First-principles data

Task: estimate the r2SCAN+D3(BJ) result for alpha-KrF2 (P = 2 GPa).
Answer: atomic volume 16.4 Å^3/atom

Q: What does DFT-HSE06 give for monoclinic ordered Ga0.25In0.75As0.5P0.25Sb0.25 (space group Pm, #6)?
A: The atomic volume is 28.0 Å^3/atom.

Task: estimate the SevenNet-0+D3(BJ) (machine-learned potential) result for monoclinic ordered CuAlSe0.5S0.5Te (space group C2, #5).
Answer: atomic volume 23.0 Å^3/atom

Task: estimate the CHGNet 0.3.0 (machine-learned potential) result for monoclinic GaIn6As3Sb4 (space group Cm, #8).
Answer: atomic volume 32.2 Å^3/atom

Q: What does GAM give for trigonal AlYO3 (space group P3m1, #156) (-3% (0001) biaxial strain)?
A: The atomic volume is 12.8 Å^3/atom.
In experiments on unstrained AlYO3 (P63/mmc), the volume is 12.34 Å³/atom (diffraction).

Q: What does SevenNet-l3i5 (machine-learned potential) give for In4BAs5 (space group Imm2)?
A: The atomic volume is 26.0 Å^3/atom.

Q: What does DFT-r2SCAN give for LiNbO3-type SnZnO3 (space group R3c, #161) (+0.75% [0001] uniaxial strain)?
A: The atomic volume is 11.3 Å^3/atom.

Q: What does GFN1-xTB (tight binding) give for hcp Ir (space group P63/mmc) (+1.2% biaxial strain in the (11-20) plane)?
A: The atomic volume is 15.7 Å^3/atom.
Experiment gives unstrained Ir (Fm-3m) a volume of 14.15 Å³/atom (diffraction).

Q: What does PET-MAD-S 1.6 (machine-learned potential) give for tetragonal ordered Ba0.5Sr0.5Ga (space group P4/mmm, #123)?
A: The atomic volume is 31.4 Å^3/atom.

Q: What does DFT-PBEsol give for YMg3Pt4Sb4 (space group P-43m)?
A: The atomic volume is 21.4 Å^3/atom.

Q: What does r2SCAN+D3(BJ)-ATM+SOC give for HfSeTe (space group P3m1) (at 6 GPa)?
A: The atomic volume is 24.5 Å^3/atom.

Q: What does PET-OMat-S (machine-learned potential) give for cubic GaAg3 (space group Pm-3m, #221)?
A: The atomic volume is 17.5 Å^3/atom.

Task: estimate the DFT-r2SCAN result for hexagonal InPd (space group P6/mmm, #191).
Answer: atomic volume 20.3 Å^3/atom

Q: What does rVV10 give for tetragonal Nb2S (space group P4/nmm, #129) (+2% [110] uniaxial strain)?
A: The atomic volume is 18.1 Å^3/atom.

Task: estimate the rev-vdW-DF2 result for monoclinic NbYO4 (space group P2/c, #13) (P = 7.5 GPa).
Answer: atomic volume 11.8 Å^3/atom
Experimentally, NbYO4 (C2/c) at ambient pressure has a volume of 12.36 Å³/atom (diffraction).

Q: What does DFT-HSE06 give for orthorhombic CuRu4Ta3 (space group Pmmm, #47) (+1.5% [001] uniaxial strain)?
A: The atomic volume is 15.1 Å^3/atom.

Task: estimate the DFT-r2SCAN result for monoclinic ordered In0.25Ga0.75P (space group Pm, #6) (P = 6 GPa).
Answer: atomic volume 20.2 Å^3/atom

Q: What does EAM (force field) give for tetragonal NiPtZr4 (space group P4/mmm, #123)?
A: The atomic volume is 19.5 Å^3/atom.

Q: What does DFT-PBEsol give for tetragonal Al2PBi (space group I-42d, #122) (-1.5% [001] uniaxial strain)?
A: The atomic volume is 25.3 Å^3/atom.

Task: estimate the GFN1-xTB (tight binding) result for orthorhombic AlGa4In2P7 (space group Imm2, #44).
Answer: atomic volume 23.1 Å^3/atom

Task: estimate the r2SCAN+SOC result for cubic InY3N (space group Pm-3m, #221) (+1.5% (001) biaxial strain).
Answer: atomic volume 22.8 Å^3/atom

Q: What does DFT-PBEsol give for MgAgAs-type NiLuSb (P = 8 GPa)?
A: The atomic volume is 18.4 Å^3/atom.
Experiment gives NiLuSb (F-43m) at ambient pressure a volume of 20.04 Å³/atom (diffraction).

Task: estimate the DFT (LDA) result for orthorhombic Sc2S2Te (space group Immm, #71) (+1.5% (100) biaxial strain).
Answer: atomic volume 23.8 Å^3/atom

Task: estimate the DFT (LDA) result for cubic Ag3PdN (space group Pm-3m, #221).
Answer: atomic volume 14.3 Å^3/atom

Task: estimate the MACE-MPA-0 (machine-learned potential) result for tetragonal InRhIrZr (space group I-4m2, #119).
Answer: atomic volume 17.3 Å^3/atom

Task: estimate the AM05 result for trigonal ordered Mg0.5Hg0.5Se0.75Te0.25 (space group P3m1, #156) (-1% (0001) biaxial strain).
Answer: atomic volume 29.2 Å^3/atom

Task: estimate the PET-OMAD-S (machine-learned potential) result for In2BiSbSe4 (space group P2/m).
Answer: atomic volume 26.8 Å^3/atom

Q: What does HSE06+D3(BJ) give for tetragonal Ta2Se (space group P4/nmm, #129) (-1.6% [110] uniaxial strain)?
A: The atomic volume is 17.1 Å^3/atom.
In the lab, unstrained Ta2Se (P4/nmm) shows a volume of 18.67 Å³/atom (diffraction).

Q: What does SevenNet-l3i5 (machine-learned potential) give for monoclinic Ga2AlInSc2N6 (space group Pm, #6)?
A: The atomic volume is 10.8 Å^3/atom.

Task: estimate the EAM (force field) result for orthorhombic AgAl (space group Pmmn, #59) (remark: doubtful: it relaxed to a cell whose proportions differ from the given one's by over 8%).
Answer: atomic volume 16.7 Å^3/atom
In experiments on AgAl (R-3m), the volume is 17.18 Å³/atom (diffraction).

Q: What does r2SCAN+D3(BJ) give for rhombohedral InS (space group R-3m, #166) (-1% (0001) biaxial strain)?
A: The atomic volume is 26.1 Å^3/atom.
Measurements on unstrained InS (Pnnm) find a volume of 23.29 Å³/atom (diffraction).

Task: estimate the DFT-r2SCAN result for Cs3PS3 (space group R3m).
Answer: atomic volume 34.4 Å^3/atom